Simulation summary

With optB86b-vdW, we obtain for rocksalt indium monoselenide (Fm$\bar{3}$m, #225) a calculated band gap of 0.00 eV. As measured, InSe (phase not stated) has a band gap of 1.3 eV (298 K, direct, bulk).

With B3LYP, we obtain for O8 Si3 Zr1 (Cmmm, #65) (lattice fixed to that of GeSi$_3$O$_8$) a calculated band gap of 5.39 eV.

Calculations on LiSbTi2S6 (R3) with GW (G₀W₀@PBE) (remark: doubtful: the k-points may have missed a band edge, or a crossing of bands) yield a calculated band gap of 1.24 eV.

With GW (G₀W₀@PBEsol), we obtain for Ge4 S2 Se1 Te1 (Pm, #6) a calculated band gap of 0.92 eV.

With PBE, we obtain for Pd1 Pt1 Se2 (P$\bar{3}$m1, #164) a calculated band gap of 0.00 eV.

With HSE06, we obtain for CuPt-ordered InP$_{0.5}$As$_{0.5}$ (biaxially strained by +3% in the (10$\bar{1}$0) plane, cell otherwise fixed) a calculated band gap of 0.35 eV.

With HSE06, we obtain for MgZnO2 (P3m1) (P3m1 order with 17% unlike pairs) a calculated band gap of 3.05 eV. When Mg0.5Zn0.5O (alloy) is measured, the band gap is 4.5 eV (film, metastable solid solution).

With PBE, we obtain for Ca2ZnN2 (I4/mmm) (-1.2% uniaxial strain along [110]) a calculated band gap of 0.74 eV. Experiment gives unstrained Ca2ZnN2 (crystalline Ca2ZnN2, I4/mmm) a band gap of 1.6 eV (powder).

Calculations on ordered Ge$_{0.5}$Si$_{0.5}$O$_2$ (C2/m, #12) (under 3 GPa pressure) with HSE06@PBE yield a calculated band gap of 5.11 eV.

With LDA, we obtain for alpha-sodium disulfide (under 0.5 GPa pressure) a calculated band gap of 0.53 eV.

Calculations on chalcopyrite silver aluminum diselenide (biaxially strained by +3% in the (110) plane, cell otherwise fixed) with HSE06@PBE yield a calculated band gap of 1.94 eV. Measurements on unstrained AgAlSe2 (chalcopyrite, I-42d) find a band gap of 2.55 eV.

Calculations on Ge1 Si3 Ti2 V2 (Pm, #6) ([100] axis strained uniaxially by -1.2%) with rSCAN yield a calculated band gap of 0.00 eV.

Calculations on TiTaTe4 (P-3m1) (-4.5% uniaxial strain along [11-20]) with rev-vdW-DF2 yield a calculated band gap of 0.00 eV.

Calculations on Al3 As2 B3 N4 (P3m1, #156) with optB88-vdW yield a calculated band gap of 0.00 eV.

Calculations on cubic perovskite strontium zirconium oxide with PBE0@PBE yield a calculated band gap of 5.88 eV.

Calculations on Bi1 Cd1 Cl1 O2 (P2$_1$/m, #11) ([001] axis strained uniaxially by -0.5%) with PBE+D3(BJ) yield a calculated band gap of 2.96 eV.

Calculations on ilmenite-type zinc metagermanate with HSE06@PBE yield a calculated band gap of 4.28 eV.

Calculations on Zr2FeBiTe2 (P-4m2) with LDA yield a calculated band gap of 0.00 eV.

With PBE, we obtain for GaAl3N4 (P3m1) (on the lattice of InAl3N4) a calculated band gap of 2.52 eV. When Al0.75Ga0.25N (alloy, wurtzite, P63mc) is measured, the band gap is 5.25 eV (film, 300 K, deep-UV photoluminescence).

Calculations on a sheet of Bi2Te2Se (-1% biaxial strain in its plane) with LDA+SOC yield a calculated band gap of 0.36 eV.

Calculations on perovskite KMgF3 (Pm-3m) with LDA+U yield a calculated band gap of 6.93 eV.

With PBE+D3(BJ), we obtain for ordered W$_{0.5}$Mo$_{0.5}$S$_2$ (P$\bar{3}$m1, #164) a calculated band gap of 0.78 eV. In the lab, W0.5Mo0.5S2 (alloy, P63/mmc) shows a band gap of 1.4 eV (photoluminescence at ambient conditions).

With HSE06@PBE, we obtain for Ga8 S2 Se3 Te3 (Pm, #6) a calculated band gap of 1.14 eV.

Calculations on Ca3SnCl8 (P3m1) with HSE06@PBE yield a calculated band gap of 3.44 eV.